Computed values

tetragonal La2CoO4 [I4/mmm, No. 139] / PBEsol (remark: doubtful) / ΔEf: -2.73 eV per atom
Ta2PtSiGe [I4/m] / HSE06 / ΔEf: -0.45 eV per atom
Co5CuGa4 [P4/mmm, No. 123] / GAM (remark: doubtful: it includes the strain energy of another functional's geometry) / ΔEf: -0.30 eV per atom
Co3Ag4Cu [P2/m] / SevenNet-0 (machine-learned potential) / ΔEf: 0.39 eV per atom
VMoSiGe3 [Cm, No. 8] / r2SCAN / ΔEf: -0.15 eV per atom
Rb8SeSTe2 [P2/m, No. 10] / r2SCAN / ΔEf: -1.21 eV per atom
Co2PtNi2Al3 [Pmm2, No. 25] / r2SCAN (remark: doubtful: it includes the strain energy of another functional's geometry) / ΔEf: -0.43 eV per atom
Ir4MgZnHf2 [I4/mmm, No. 139] / PET-MAD-S 1.6 (machine-learned potential) / ΔEf: -0.79 eV per atom
As4Al2NSb5 [Pm, No. 6] / HSE06 (remark: doubtful: it includes the strain energy of another functional's geometry) / ΔEf: 0.26 eV per atom
CdLa5S8 [I-4, No. 82] / PBEsol / ΔEf: -2.00 eV per atom
Mg8Te3Se5 [Cm] / LDA (remark: doubtful: it includes the strain energy of another functional's geometry) / ΔEf: -1.00 eV per atom
Zn3HfRh8 [P3m1, No. 156] / PET-MAD-S 1.6 (machine-learned potential) / ΔEf: -0.17 eV per atom
Cu2SnTe3 [Cm, No. 8], Cm configuration / r2SCAN / ΔEf: -0.13 eV per atom; vs experiment: Cu2SnTe3 (phase not stated): formation enthalpy = -118.7 kJ/mol (298 K, EMF)
PdAuAl2 [P-3m1, No. 164] / r2SCAN / ΔEf: -0.50 eV per atom
SrCuO2 [Cmmm] / vdW-DF-cx (remark: doubtful: it includes the strain energy of another functional's geometry) / ΔEf: -1.78 eV per atom
Ag2CdGeS4 [I-42m, No. 121] / RPA@r2SCAN (remark: doubtful: it includes the strain energy of another functional's geometry) / ΔEf: -0.48 eV per atom
Mg2Zn2CdSe4Te [Cm, No. 8], Cm ordering, 47% unlike pairs / TM (remark: doubtful: it includes the strain energy of another functional's geometry) / ΔEf: -0.73 eV per atom
AgHg2InS4 [Cm, No. 8] / PBEsol / ΔEf: -0.28 eV per atom
hexagonal PtSn / TM / ΔEf: -0.60 eV per atom; vs experiment: formation enthalpy = -117.2 kJ/mol, or -0.6071 eV/atom (298 K, direct calorimetry)
La2Ag3Al [Fmmm, No. 69] / vdW-DF-cx (remark: doubtful: it includes the strain energy of another functional's geometry) / ΔEf: -0.29 eV per atom
Sr3SnTe4 [Pmm2, No. 25] / PBEsol / ΔEf: -1.35 eV per atom
Mg3HgS4 [P-43m, No. 215] / optB88-vdW / ΔEf: -1.30 eV per atom
SrTaNO2 [P4mm, No. 99] / PBEsol / ΔEf: -2.45 eV per atom
Fe2PtPd2Ni2 [C2/m] / MACE-MPA-0 (machine-learned potential) / ΔEf: -0.09 eV per atom
ZrFeNi6 [P4/mmm, No. 123] / r2SCAN+rVV10 / ΔEf: -0.22 eV per atom
Na3CrO4 [I-42m, No. 121] / PBEsol / ΔEf: -1.86 eV per atom
Ag4InGaB2S8 [C2, No. 5] / PBEsol / ΔEf: -0.38 eV per atom
Cd2Sn2S3Se [R-3m, No. 166] / PBEsol / ΔEf: -0.48 eV per atom
Ti8GaN4 [I4/m, No. 87] / r2SCAN / ΔEf: -1.40 eV per atom
Au5YS4 [P-1] / r2SCAN (remark: doubtful: it includes the strain energy of another functional's geometry) / ΔEf: -0.57 eV per atom
Mg3Y3PtCuAl [P-6, No. 174] / PBEsol / ΔEf: -0.49 eV per atom
Sc3VN4 [P2/c, No. 13] / MACE-MPA-0 (machine-learned potential) / ΔEf: -1.72 eV per atom